First-principles data

GGA-PBEsol predicts that trigonal Te has an isotropic shear modulus μ (Hill approximation) of 23.42 GPa, an E_VRH of 57.80 GPa, a C11 of 53.26 GPa, a C12 of 12.91 GPa, a C13 of 33.37 GPa and a C33 of 87.96 GPa. In the lab, it shows a shear modulus of 16 GPa (trigonal), a Young's modulus of 41 GPa, a C11 of 34.4 GPa (trigonal, single crystal, 298 K), a C12 of 8.45 GPa (single crystal), a C13 of 25.7 GPa (trigonal, single crystal, 298 K) and a C33 of 72.2 GPa (trigonal, single crystal). PET-MAD-S 1.6 (machine-learned potential) gives tetragonal CuAlSn2P4 in I-4, #82 an isotropic shear modulus μ (Hill approximation) of 35.76 GPa, an E_VRH of 91.83 GPa, a C11 of 99.44 GPa, a C12 of 55.31 GPa, a C13 of 56.50 GPa and a C33 of 102.9 GPa. rigid-ion Morse (force field) predicts that TiSiO4 in Cmmm has an isotropic shear modulus μ (Hill approximation) of 128.7 GPa, an E_VRH of 332.7 GPa, a Hill-averaged Poisson ratio of 0.293, a polycrystalline P-wave velocity of 10.31 km s⁻¹, a speed of sound (shear waves, polycrystal) of 5.579 km s⁻¹ and a θ_D from elastic constants of 879.3 K. SevenNet-0+D3(BJ) (machine-learned potential) gives rhombohedral Mg2Cd2Zn3S7 in R3m, #160 an isotropic shear modulus μ (Hill approximation) of 21.58 GPa, an E_VRH of 58.24 GPa, a C11 of 97.91 GPa, a C12 of 47.85 GPa, a C13 of 44.14 GPa and a C33 of 111.8 GPa. PET-MAD-S 1.6 (machine-learned potential) gives rhombohedral WTiCAl in R3m, #160 an isotropic shear modulus μ (Hill approximation) of 92.97 GPa, an E_VRH of 231.6 GPa, a C11 of 273.4 GPa, a C12 of 48.35 GPa, a C13 of 110.7 GPa and a C33 of 293.1 GPa. MACE-MPA-0 (machine-learned potential) predicts that hexagonal Sc2InGaS6 in P-6m2, #187 has an isotropic shear modulus μ (Hill approximation) of 20.53 GPa, an E_VRH of 56.60 GPa, a C11 of 102.0 GPa, a C12 of 77.62 GPa, a C13 of 57.56 GPa and a C33 of 108.2 GPa. SevenNet-0 (machine-learned potential) gives tetragonal LaLuGa2O6 in P4/mmm, #123 an isotropic shear modulus μ (Hill approximation) of 46.52 GPa, an E_VRH of 128.7 GPa, a C11 of 284.1 GPa, a C12 of 142.8 GPa, a C13 of 124.9 GPa and a C33 of 304.5 GPa. GGA-PBEsol gives galena (PbS) in Fm-3m, #225 an isotropic shear modulus μ (Hill approximation) of 33.82 GPa, an E_VRH of 85.35 GPa, a C11 of 150.5 GPa, a C12 of 14.31 GPa and a C44 of 20.30 GPa. In experiments on PbS (Fm-3m), the shear modulus is 31.9 GPa (295 K, Voigt-Reuss-Hill average of measured elastic constants), the Young's modulus is 70.2 GPa (300 K, from measured sound speeds, ultrasonic pulse-echo), the C11 is 127 GPa (galena, single crystal, 298 K), the C12 is 29.8 GPa (cubic) and the C44 is 24.8 GPa (300 K). SevenNet-l3i5 (machine-learned potential) predicts that orthorhombic SnGe in Pmma, #51 has an isotropic shear modulus μ (Hill approximation) of 14.28 GPa, an E_VRH of 39.31 GPa, a Hill-averaged Poisson ratio of 0.376, a H_V (empirical estimate) of 2.157 GPa, a polycrystalline P-wave velocity of 3.636 km s⁻¹ and a speed of sound (shear waves, polycrystal) of 1.621 km s⁻¹. SevenNet-0 (machine-learned potential) predicts that cubic perovskite YAlO3 has an isotropic shear modulus μ (Hill approximation) of 111.8 GPa, an E_VRH of 282.1 GPa, a C11 of 349.7 GPa, a C12 of 120.8 GPa, a C44 of 110.1 GPa and a Hill-averaged Poisson ratio of 0.261. SevenNet-0 (machine-learned potential) predicts that anatase HfO2 in I41/amd, #141 has an isotropic shear modulus μ (Hill approximation) of 48.04 GPa, an E_VRH of 132.0 GPa, a C11 of 325.1 GPa, a C12 of 93.21 GPa, a C13 of 133.3 GPa and a C33 of 215.3 GPa. In the lab, HfO2 (P21/c) shows a shear modulus of 109.2 GPa (powder, sonic resonance at room temperature) and a Young's modulus of 283.6 GPa (powder, sonic resonance at room temperature). PET-MAD-S 1.6 (machine-learned potential) gives trigonal TaVN2 in P3m1, #156 an isotropic shear modulus μ (Hill approximation) of 47.84 GPa, an E_VRH of 134.7 GPa, a C11 of 300.5 GPa, a C12 of 192.6 GPa, a C13 of 207.7 GPa and a C33 of 400.8 GPa. EAM (force field) gives orthorhombic TaMoCo4Ni2 in Amm2, #38 an isotropic shear modulus μ (Hill approximation) of 46.13 GPa, an E_VRH of 125.2 GPa, a Hill-averaged Poisson ratio of 0.357, a polycrystalline P-wave velocity of 4.386 km s⁻¹, a speed of sound (shear waves, polycrystal) of 2.070 km s⁻¹ and a θ_D from elastic constants of 301.7 K. SevenNet-l3i5 (machine-learned potential) predicts that rhombohedral Ga6AlP3As4 in R3m, #160 has an isotropic shear modulus μ (Hill approximation) of 33.23 GPa, an E_VRH of 85.14 GPa, a C11 of 114.5 GPa, a C12 of 43.81 GPa, a C13 of 35.11 GPa and a C33 of 126.7 GPa. GGA-PBE predicts that rhombohedral AgScF4 in R-3m, #166 has an isotropic shear modulus μ (Hill approximation) of 25.25 GPa, an E_VRH of 68.75 GPa, a C11 of 121.1 GPa, a C12 of 81.03 GPa and a C13 of 59.67 GPa. PET-MAD-S 1.6 (machine-learned potential) predicts that tetragonal Ge3Sn in P-4m2, #115 has an isotropic shear modulus μ (Hill approximation) of 28.72 GPa, an E_VRH of 73.24 GPa, a C11 of 96.56 GPa, a C12 of 26.74 GPa, a C13 of 39.47 GPa and a C33 of 83.60 GPa. GGA-PBEsol gives calcite-type MgCO3 an isotropic shear modulus μ (Hill approximation) of 65.76 GPa, an E_VRH of 164.7 GPa, a Hill-averaged Poisson ratio of 0.253, a polycrystalline P-wave velocity of 8.128 km s⁻¹ and a speed of sound (shear waves, polycrystal) of 4.677 km s⁻¹. In experiments on MgCO3 (R-3c), the shear modulus is 68 GPa (Voigt-Reuss-Hill average of ultrasonic constants), the Young's modulus is 169.7 GPa (magnesite), the Poisson's ratio is 0.247 (magnesite), the longitudinal speed of sound is 8.2 km/s (magnesite) and the transverse speed of sound is 4.75 km/s (magnesite). PET-OMat-S (machine-learned potential) predicts that hexagonal GaY5N6 in P-6m2, #187 has an isotropic shear modulus μ (Hill approximation) of 46.91 GPa, an E_VRH of 125.3 GPa and a Hill-averaged Poisson ratio of 0.335. PET-OMAD-S (machine-learned potential) predicts that tetragonal YPS4 in I-4, #82 (remark: doubtful: the cell is unstable against strain in DFT) has an isotropic shear modulus μ (Hill approximation) of 17.02 GPa, an E_VRH of 43.22 GPa, a C11 of 69.00 GPa, a C12 of 18.07 GPa, a C13 of 21.03 GPa and a C33 of 35.55 GPa. r2SCAN+SOC predicts that cubic Ga4PN3 in P-43m, #215 has an isotropic shear modulus μ (Hill approximation) of 89.04 GPa, an E_VRH of 223.8 GPa, a C11 of 229.8 GPa, a C12 of 114.7 GPa, a C44 of 119.3 GPa and a Hill-averaged Poisson ratio of 0.256. PET-OMAD-S (machine-learned potential) predicts that InP in P63/mmc has an isotropic shear modulus μ (Hill approximation) of 22.77 GPa, an E_VRH of 62.14 GPa, an energy difference ΔE with respect to the zincblende phase of 245.3 meV atom⁻¹, a Hill-averaged Poisson ratio of 0.364, a polycrystalline P-wave velocity of 4.278 km s⁻¹ and a speed of sound (shear waves, polycrystal) of 1.975 km s⁻¹. In the lab, InP (F-43m) shows a Young's modulus of 89 GPa, a Poisson's ratio of 0.292 (isotropic average of measured elastic constants) and a longitudinal speed of sound of 5.13 km/s. In the lab, InP (zincblende, F-43m) shows a shear modulus of 36.5 GPa (isotropic polycrystal average) and a transverse speed of sound of 3.1 km/s (300 K). EAM (force field) gives Ti2CuAl in P4/mmm (remark: doubtful: it relaxed to a cell whose proportions differ from the given one's by over 8%) an isotropic shear modulus μ (Hill approximation) of 36.79 GPa, an E_VRH of 98.61 GPa, a C11 of 135.1 GPa, a C12 of 90.16 GPa, a C13 of 90.30 GPa and a C33 of 117.0 GPa. PET-OMat-S (machine-learned potential) gives trigonal Ga3As2Sb in P3m1, #156 an isotropic shear modulus μ (Hill approximation) of 32.50 GPa, an E_VRH of 80.78 GPa, a C11 of 98.83 GPa, a C12 of 30.98 GPa, a C13 of 25.49 GPa and a C33 of 110.0 GPa. PET-OMAD-S (machine-learned potential) predicts that cubic GeSnO3 in Pm-3m, #221 has an isotropic shear modulus μ (Hill approximation) of 68.61 GPa, an E_VRH of 181.1 GPa, a C11 of 306.9 GPa, a C12 of 97.88 GPa and a C44 of 51.44 GPa.